Computed values

With AM05, we obtain for copper thiophosphate (space group Pmn21, No. 31) (under biaxial strain of -1% in the (010) plane) a computed smallest valence-to-conduction band gap at the same k-point of 1.234 eV.

Calculations on Sr5Se4Te (space group Immm, No. 71) (under uniaxial strain of +3.6% in the [001] direction, other dimensions fixed) with r2SCAN yield an E_strain of 9.513 meV per atom and an axial stress under uniaxial loading (tensile positive) of 2.539 GPa.

Calculations on Al2PSb (space group P3m1, No. 156) (under biaxial strain of +1% in the (0001) plane) with r2SCAN yield a strain perpendicular to the (0001) plane of -0.419 %.

With HISS, we obtain for titanium nitride (under biaxial strain of -1.2% in the (111) plane) a volume of 9.1 Å³/atom. When unstrained TiN (Fm-3m) is measured, the volume is 9.49 Å³/atom (diffraction).

With r2SCAN+SOC, we obtain for Au3BiS4 (space group I-42m) an E_f of 0.07 eV per atom.

With HSE06, we obtain for Ga3Al2P2Sb3 (space group R3m, No. 160) (under biaxial strain of +1% in the (0001) plane) a lowest q = 0 optical phonon frequency ν_opt (minus sign if imaginary) of 39.01 cm^-1.

With r2SCAN, we obtain for Sc2PSe (space group C2/m) a computed band gap Eg of 0.00 eV.

Calculations on scandium telluride (Sc2Te) (space group P63mc, No. 186) with TASK yield an electronic DOS in a window of about ±0.2 eV centered on the Fermi energy of 1.185 states/eV per atom.

Calculations on Cd3ZnSe3Te (space group Pm) (-0.8% biaxial strain in the (010) plane) with HSE06 yield a longest center-to-vertex distance in the Cd coordination polyhedron of 2.821 angstrom and a strain perpendicular to the (010) plane of 0.799 %.

With PBEsol, we obtain for potassium lithium indium selenide (KLiIn2Se4) (space group I-4, No. 82) a C33 of 15.29 GPa, a C44 of 10.80 GPa, a Poisson's ratio (Voigt–Reuss–Hill average) of 0.360, a longitudinal sound speed in the polycrystalline material of 2.617 km/s, a transverse elastic wave velocity in the polycrystal of 1.223 km/s and a Debye temperature (elastic) of 133.5 K.

Calculations on C38-type MnGeAl with MACE-MPA-0 (machine-learned potential) yield a lowest q = 0 optical phonon frequency ν_opt (minus sign if imaginary) of -54.31 cm^-1.

With LDA, we obtain for scandium nickel silicide (Sc2Ni2Si) (space group Immm, No. 71) (under biaxial strain of -1.5% in the (001) plane) an electronic DOS in a window of about ±0.2 eV centered on the Fermi energy of 0.815 states/eV per atom, an E_strain of 5.811 meV per atom and an average in-plane stress (tensile positive) of -4.241 GPa.